DFT results

| Compound | Space group | System | Method | Remark | Result | observed |
|---|---|---|---|---|---|---|
| tetragonal RuAl2(001) surface | I4/mmm | - | PET-MAD, on structures that it relaxed and DFT didn't | on (001), with the saddle 0.53 eV below the gas | barrier to splitting gaseous CO by a learned potential, which relaxed the structures 0.00 eV | - |
| Bi16Ni7VO48 | C2/m | - | r2SCAN+U | - | density 8.30 g/cm³; energy above competing phases 36 meV/atom; states at Fermi level 0.05 per eV per atom | - |
| monoclinic zirconium tungstate | C2/m | - | r²SCAN | relaxed again to a c axis 8% longer than its try's; without LO-TO splitting | top optical phonon 1024 cm-1 | ZrW2O8 (P213): highest zone-centre phonon = 1030 cm⁻¹ (powder, 298 K, Raman) |
| orthorhombic Zr4BN3 | Cmcm | - | r²SCAN | - | shear modulus 148 GPa; Young's modulus 368 GPa | - |
| orthorhombic Sr2PtGe | Cmcm | - | r2SCAN+rVV10 | - | shear modulus 24 GPa; Young's modulus 63 GPa | - |
| rhombohedral Hf2CuAl3(02-21) surface | R-3m | - | r²SCAN | - | surface energy 1.92 J/m2 | - |
| Ag3CuTa12O32 | P2 | no spin | HSE | - | theoretical band gap 3.08 eV | - |
| Ti2V2C3 | C2/m | (001) surface | r2SCAN+rVV10 | - | surface energy 2.82 J/m2 | - |
| rhombohedral Pt2Te3 | R-3m | - | r2SCAN+rVV10 | - | shear modulus 37 GPa; Young's modulus 93 GPa | - |
| monoclinic Bi2(SeO3)2(SeO4) | C2/c | substitutional Ge on the Bi site | the study of a defect (r2SCAN, along one configuration coordinate) | - | width of the defect's emission band at half its height, at 300 K 0.79 eV; defect's Huang-Rhys factor 36.3 | - |
| orthorhombic Cs2CdSe2 | Ibam | neutral Se vacancy | HSE | - | change of the net moment by a vacancy 0.00 μB | - |
| tetragonal NdCo9Ga4(110) surface | I4/mcm | - | r²SCAN | - | surface energy 1.82 J/m2 | - |
| cubic Cu6MgO8(111) surface | Fm-3m | - | r²SCAN | - | adsorption energy of H by r2SCAN -1.64 eV; adsorption energy of CH3 by r2SCAN -0.35 eV; adsorption energy of H less that of CH3 by r2SCAN -1.30 eV | - |
| orthorhombic perovskite strontium zirconate | Pnma | - | r2SCAN+rVV10 | - | net moment 0.00 μB/atom | - |
| rhombohedral La2BiMn6Rh7O24 | R-3 | - | HSE | - | largest atomic moment 3.29 μB; magnetisation 0.00 T; lead of parallel spins over the best other order -15 meV per magnetic atom | - |
| hexagonal Ti2Si(10-11) surface | P-62m | - | r²SCAN | - | surface energy 2.38 J/m2 | - |